Calculated properties

compound & space group & system & experiment & functional & remark & result \\
\hline
Co$_2$PtCu & No. 99 & - & - & GGA-PBEsol & - & m$_L$ (most magnetic element) 0.060 Bohr magnetons; G$_H$ 95.63 GPa; Hill-averaged Young's modulus 251.2 GPa; elastic stiffness c11 383.7 GPa; elastic stiffness c12 119.9 GPa; elastic stiffness c13 190.0 GPa \\
Zn2SSe & Cm & Cm order with 61% unlike pairs & - & AM05 & doubtful: it includes the strain energy of another functional's geometry & ΔE$_f$ -0.70 eV atom⁻¹ \\
In5N2Sb3 & Imm2 & - & - & PET-OMAD-S (machine-learned potential) & - & lowest zone-centre optic mode frequency (negative when imaginary) 31.19 cm^-1 \\
MnNi$_3$Co$_2$ & No. 38 & - & - & r²SCAN & - & calculated band gap 0.00 eV \\
CsAlS$_2$ & No. 166 & - & - & r²SCAN & - & electron band mass 0.45 m0 \\
BaZrPbO5 & C2/c & - & - & mBEEF & - & calculated band gap 1.74 eV \\
ordered Na$_{0.8}$Li$_{0.2}$I & No. 166 & +2% biaxial strain in the (11-20) plane & - & r²SCAN & - & average volume per atom 33.0 Å3/atom \\
Co$_2$PtCu$_4$Al$_3$ & No. 156 & - & - & r2SCAN+rVV10 & - & net magnetization 0.33 Bohr magnetons per atom \\
RbCuWO$_4$ & No. 82 & - & - & AM05 & - & calculated band gap 1.76 eV \\
MgHg$_2$Be$_2$Te$_5$ & No. 119 & - & - & HSE06 & - & calculated E$_g$^dir 1.603 eV \\
MoRh$_4$ & No. 139 & - & - & PET-MAD-S 1.6 (machine-learned potential) & - & ΔE$_f$ -0.07 eV atom⁻¹ \\
Sc4Sn3Ge & Pmm2 & - & - & GGA-PBEsol & - & DOS near E$_F$ (about ±0.2 eV) 0.576 states/eV per atom \\
Au5SnSb & P4/mmm & - & - & SevenNet-0 (machine-learned potential) & - & elastic stiffness c44 1.75 GPa; Poisson's ratio (Voigt–Reuss–Hill average) 0.474; polycrystalline longitudinal elastic wave velocity v$_l$ 2.608 km s⁻¹; transverse elastic wave velocity in the polycrystal 0.577 km s⁻¹; θ$_D$^el 70.65 K \\
CsKRhF$_6$ & No. 156 & +4.5% shear strain between [0001] and [1-100] & - & HSE06 & - & max. atomic spin moment m$_s$ 0.805 Bohr magnetons \\
GaSb$_3$S$_3$Te$_3$ & No. 6 & -1% uniaxial strain along [010] & - & rev-vdW-DF2 & - & average volume per atom 27.4 Å3/atom \\
VFe$_3$ & No. 139 & on the lattice of VPt3 & - & GGA-PBEsol & doubtful & elastic stiffness c33 -18.00 GPa; elastic stiffness c44 -33.47 GPa; max. atomic spin moment m$_s$ 2.561 Bohr magnetons \\
KCoF3 & P4/mmm & +0.75% uniaxial strain along [001] & unstrained KCoF3 (P4/mmm): ordered moment 3.33 μB (powder, for Co, neutron diffraction) & HSE06 & - & max. atomic spin moment m$_s$ 2.776 Bohr magnetons \\
MgCu$_2$WN$_4$ & No. 121 & +3% uniaxial strain along [100], other dimensions held & - & PBEsol+DMFT & - & calculated band gap 0.00 eV \\
ScRuIn$_5$ & No. 123 & - & - & GGA-PBEsol & - & bulk modulus B 85 GPa \\
InAl7N2Sb6 & Pmm2 & - & - & HSE06 & - & calculated band gap 0.00 eV \\
anti-CdI2-type Ti$_2$O & - & -2% uniaxial strain along [1-100] & - & GFN1-xTB (tight binding) & - & DOS near E$_F$ (about ±0.2 eV) 2.289 states/eV per atom; average v$_F$ 0.786 10⁵ m/s; strain energy 2.839 meV atom⁻¹; uniaxial stress σ (positive in tension) -3.772 GPa \\
CdSnAs2 & Cm & - & - & HSE06 & - & DOS near E$_F$ (about ±0.2 eV) 0.058 states/eV per atom \\
Ba2FeF6 & I4/mmm & - & - & r²SCAN & - & average volume per atom 15.2 Å3/atom \\
TaNbW4Mo2 & P-4m2 & - & - & PET-OMat-S (machine-learned potential) & without LO-TO splitting & ω$_{max}$(Γ) 247 cm^-1 \\